Computed values

crystal & symmetry & case & theory & remark & result & experiment \\
\hline
VCo2Zn & P4/mmm & +1.5% shear strain between [110] and [001] & HSE06 & without LO-TO splitting & maximum zone-center phonon frequency (no LO-TO splitting) 284 cm^-1 & - \\
PtMn & P4/mmm & +0.8% uniaxial strain along [001] & MVS & doubtful: the run may have ended in a false, metastable or unconverged electronic or spin state & near-Fermi-level density of states (DOS, window half-width ≈ 0.4 eV) 0.338 states/eV per atom; largest on-site spin moment 4.111 Bohr magnetons & unstrained PtMn (P4/mmm): ordered moment = 4.3 μB (powder, for Mn, 295 K, neutron diffraction) \\
Cu2ZnSiSe2Te2 & Fmm2 & - & HSE06 & - & mass density 5.443 g/cc; mean nearest-neighbour (NN) spacing 2.431 Å; lattice parameter a 8.101 Å; unit-cell parameter b 8.263 Å; unit-cell parameter c 11.55 Å; Se–neighbour distance averaged over the 4 closest atoms 2.442 Å & - \\
Pd5Zn & Cmmm, orthorhombic & - & HSE06 & - & lowest q = 0 optical phonon frequency ν_opt (minus sign if imaginary) 109.1 cm^-1 & - \\
CaGe4O9 & C2 & +0.5% biaxial strain in the (010) plane & HSE06+BSE & - & refractive index at 589 nm including excitonic effects 1.879 & - \\
CdRhNiSn & F-43m, cubic & - & r2SCAN & - & near-Fermi-level density of states (DOS, window half-width ≈ 0.2 eV) 0.631 states/eV per atom; average v_F 5.409 10⁵ m/s & - \\
Be6S5O & P31m, trigonal & +0.8% biaxial strain in the (0001) plane & mBEEF & - & calculated bandgap 4.2 eV & - \\
RbMg4P2As & P4/mmm, tetragonal & +3.6% uniaxial strain along [100] & PET-OMat-S+D3(BJ) (machine-learned potential) & without LO-TO splitting & maximum zone-center phonon frequency (no LO-TO splitting) 362 cm^-1 & - \\
chalcopyrite CuAlS2 & - & - & PBEsol & without LO-TO splitting & maximum zone-center phonon frequency (no LO-TO splitting) 436 cm^-1 & highest zone-centre phonon = 446 cm⁻¹ (single crystal, 300 K, Raman scattering) \\
SiBiSe3 & P-31m & on the lattice of SiBiTe3 & HSE06+D3 & - & calculated bandgap 1.2 eV & - \\
CsFeF6 & R-3m, rhombohedral & on the lattice of FrFeF6 & B3LYP & without LO-TO splitting & maximum zone-center phonon frequency (no LO-TO splitting) 665 cm^-1 & - \\
Bi2O2Se & I4/mmm & +1% uniaxial strain along [100] & PBEsol & - & lowest q = 0 optical phonon frequency ν_opt (minus sign if imaginary) 45.33 cm^-1; isotropic average of the lattice thermal conductivity tensor at 300 K 2.430 W/m·K; 300 K lattice thermal conductivity (LTC) transverse to the c axis 2.900 W/m·K; c-axis κ_lat at 300 K 1.491 W/m·K; average lattice thermal conductivity of the isotopically pure crystal at 300 K 2.446 W/m·K & unstrained Bi2O2Se (I4/mmm): thermal conductivity = 1 W/(m K) (polycrystal, 295 K, measured total); unstrained Bi2O2Se (I4/mmm): thermal conductivity = 1.74 W/(m K) (single crystal, in the basal plane, 300 K, frequency-domain thermoreflectance), thermal conductivity = 0.92 W/(m K) (single crystal, along c, 300 K, frequency-domain thermoreflectance) \\
Ag3NbS2TeSe & Cm & -2% biaxial strain in the (001) plane & PBEsol & - & lowest q = 0 optical phonon frequency ν_opt (minus sign if imaginary) 42.74 cm^-1; mean high-frequency relative permittivity 6.558; long-wavelength index of refraction (isotropic average) 2.561 & - \\
La2IrNi2 & Immm, orthorhombic & - & r²SCAN+rVV10 & - & atomic volume 19 Å³ per atom & - \\
rocksalt HfC & Fm-3m, cubic & - & PET-OMAD-S (machine-learned potential) & - & bulk modulus K 227 GPa & bulk modulus = 241 GPa (298 K) \\
ZnCd2O3 & Cmc2_1, orthorhombic & - & r²SCAN+rVV10 & - & harmonic average of the effective mass of holes over crystal directions 0.210 m₀ & - \\
AgGaCl3Br & P1, triclinic & +1% uniaxial strain along [100] & HSE06 & - & lattice parameter a 6.198 Å; unit-cell parameter c 6.727 Å; mass density 2.992 g/cc; mean nearest-neighbour (NN) spacing 2.293 Å; minimum first-shell distance around Cl 2.194 Å; maximum first-shell Cl–neighbour separation r_max 2.196 Å & - \\
AgSnF6 & P-1, triclinic & +1.5% biaxial strain in the (001) plane & r2SCAN & doubtful: two programs disagree under PBEsol & lattice parameter a 5.240 Å; unit-cell parameter b 5.244 Å & AgSnF6 (P-1): a = 5.204, b = 5.253, c = 5.632 Å (powder, on the paper's own axes) \\
Se4O9 & R-3, rhombohedral & -3% biaxial strain in the (0001) plane & rVV10 & without LO-TO splitting & maximum zone-center phonon frequency (no LO-TO splitting) 704 cm^-1 & - \\
rutile SnO2 & P4_2/mnm, tetragonal & -3.6% biaxial strain in the (100) plane & PBEsol & - & E_strain 25.93 meV atom⁻¹; avg. in-plane stress (+ = tension) -9.260 GPa & - \\
KLiO & P4/nmm, tetragonal & - & revPBE0 & - & calculated bandgap 5.4 eV & - \\
CdZn3Se3Te & Cm, monoclinic & -1.5% uniaxial strain along [001] & TASK & - & calculated smallest direct gap 1.756 eV & - \\
NaMgAuF6 & P312, trigonal & - & PBEsol & - & atomic volume 14 Å³ per atom & - \\
B3N2P & Imm2 & - & BLYP & - & formation energy per atom -0.6 eV/atom & - \\
Ba2MgB2S6 & C2/m, monoclinic & - & r2SCAN & - & formation energy per atom -1.5 eV/atom & - \\
BaS3 & Aea2, orthorhombic & - & PBEsol & doubtful & low-frequency dielectric constant 10 & - \\
Pt4S3Se3Te2 & P3m1, trigonal & on the lattice of Hf4S3Se3Te2 & r²SCAN+rVV10 & without LO-TO splitting & maximum zone-center phonon frequency (no LO-TO splitting) 308 cm^-1 & - \\
MgPbF6 & R-3 & - & PBEsol & without LO-TO splitting & maximum zone-center phonon frequency (no LO-TO splitting) 501 cm^-1 & - \\
LaMgPtGe2 & I-4m2, tetragonal & on the lattice of SrMgPtGe2 & SOGGA11 & - & near-Fermi-level density of states (DOS, window half-width ≈ 0.2 eV) 0.295 states/eV per atom & - \\
AgGa4AlS8 & P-42m, tetragonal & - & SevenNet-l3i5+D3(BJ) (machine-learned potential) & without LO-TO splitting & maximum zone-center phonon frequency (no LO-TO splitting) 441 cm^-1 & - \\
rutile VO2 & - & at 10 GPa & r2SCAN & - & near-Fermi-level density of states (DOS, window half-width ≈ 0.2 eV) 0.421 states/eV per atom; spin polarisation near the Fermi level 100 %; largest on-site spin moment 0.936 Bohr magnetons & - \\
MgPtNiAl & F-43m, cubic & - & HISS & - & near-Fermi-level density of states (DOS, window half-width ≈ 0.2 eV) 0.337 states/eV per atom; average v_F 9.389 10⁵ m/s & - \\